With MACE-MPA-0 (machine-learned potential), we obtain for BaCu2P4 (Fddd, No. 70) a volume of 21.3 Å³/atom. Calculations on HfN4Sc3Ti (C2/m, No. 12) with MACE-MPA-0 (machine-learned potential) yield a volume of 12.5 Å³/atom. Calculations on AsCaK (P4/nmm, No. 129) with DFT-r2SCAN yield a volume of 33.4 Å³/atom. Calculations on HfSn2S5Se (Cm) with HSE06+D3 yield a volume of 23.9 Å³/atom. Calculations on HfZr5FeNi (Fmm2) with PET-OMat-S (machine-learned potential) yield a volume of 19.4 Å³/atom. With PET-OMat-S (machine-learned potential), we obtain for La2YMn4Sn4 (Immm) (remark: not the ground state) a volume of 23.5 Å³/atom. With rev-vdW-DF2, we obtain for NiO (I4/mmm, No. 139) (remark: doubtful) a volume of 9.0 Å³/atom. In the lab, NiO (Fm-3m) shows a volume of 9.11 Å³/atom (diffraction). Calculations on CsAgS3 (C2/c) with DFT-PBEsol yield a volume of 26.8 Å³/atom. Calculations on AsMn4Ru8Sb3 (Pm-3m, No. 221) with MACE-MPA-0 (machine-learned potential) yield a volume of 14.8 Å³/atom. Calculations on CoGa2NiPt2 (P-1, No. 2) with DFT-PBEsol yield a volume of 13.1 Å³/atom. Calculations on BaCuO7Si2Sr (P2_1, No. 4) with r2SCAN0 yield a volume of 14.4 Å³/atom. With r2SCAN+rVV10, we obtain for BiSnTe3 (P-31m, No. 162) a volume of 36.3 Å³/atom. With PET-OMat-S (machine-learned potential), we obtain for AgIn2Sn2 (I4mm, No. 107) a volume of 25.5 Å³/atom. Calculations on Co2NiPt3Si6 (Pm, No. 6) with PET-OMat-S (machine-learned potential) yield a volume of 13.1 Å³/atom. Calculations on Ge2HoRu2 (I4/mmm, No. 139) with DFT-PBEsol yield a volume of 17.4 Å³/atom. With SevenNet-l3i5 (machine-learned potential), we obtain for Cd4FeOTe4 (I-4) a volume of 30.0 Å³/atom.